Calculated properties

compound & lab value & method & formation energy [eV per atom] \\
\hline
CdI2-type magnesium chloride & MgCl2 (R-3m): formation enthalpy = -641.4 kJ/mol (298 K, experimental value from the JANAF tables) & r²SCAN+rVV10 & -2.23 \\